DFT results

crystal & space group & case & experiment & functional & result \\
\hline
Cu2HgSiSe2Te2 & Ama2 & - & - & DFT-r2SCAN & energy relative to the Fmm2 ordering 38.65 meV per atom \\
Li3MgRu4Zn4 & Cm & - & - & DFT-PBEsol & bulk modulus K 125 GPa \\
Pb4H6Cl10Si4 & P-1 & at p = 3 GPa & - & HSEsol & calculated band gap 2.74 eV \\
IrNiCu2 & C2/m & biaxially strained by +2% in the (100) plane, cell otherwise fixed & - & HSE12s+SOC & mean density of states in a window of roughly ±0.2 eV centred on EF 0.367 states/eV per atom; Fermi-surface average of vF 5.134 10⁵ m/s \\
Ti2CoRuGe2 & Pmc2_1 & - & - & DFT-r2SCAN & bulk modulus K 175 GPa \\
Ba2MgSe2F2 & P-4m2 & - & - & DFT-HSE06 & formation energy -2.78 eV/atom \\
W & Fd-3m & +2.25% biaxial strain in the (001) plane, other dimensions held & - & MN12-SX & mean density of states in a window of roughly ±0.2 eV centred on EF 0.914 states/eV per atom \\
Ga3B4N4P3 & R3m & - & - & rev-vdW-DF2 & formation energy -0.23 eV/atom \\
Mg2HfZrN4 & P2/m & biaxially strained by -2% in the (001) plane & - & DFT-PBEsol & orientationally averaged effective hole mass (harmonic average) 0.467 m0; E_strained − E_unstrained 13.26 meV per atom; mean in-plane stress σ∥ (positive = tensile) -9.811 GPa \\
Cs6OTe2 & P-3m1 & at 0.5 GPa & - & mTASK & threshold energy for strong absorption (10 per micrometer) 5.080 eV; optical reflectivity at a wavelength of 589 nm 8.169 %; RI at 589 nm 1.800; k at 589 nm 0.000; RI at 193 nm 2.067; k at 193 nm 0.978 \\
Zr2S3 & C2/m & - & - & DFT-r2SCAN & min. Zr–1NN distance 2.531 Å; maximum first-shell Zr–neighbour separation r_max 2.634 Å \\
Cu2Sb-type MnAlGe & P4/nmm & -0.75% biaxial strain in the (001) plane & unstrained MnAlGe (P4/nmm): volume = 15.15 Å³/atom (diffraction) & SevenNet-l3i5 (machine-learned potential) & volume 14.8 Å3/atom \\